Experiment gives Ba2CuO2I (P21/m) a volume of 28.10 Å³/atom (diffraction). r2SCAN+rVV10 gives Ba2CuO2I (space group R-3m) a volume per atom of 27.3 Å3/atom.
r2SCAN+rVV10 gives CaCo2Si2 (space group I4/mmm) a volume per atom of 14.7 Å3/atom.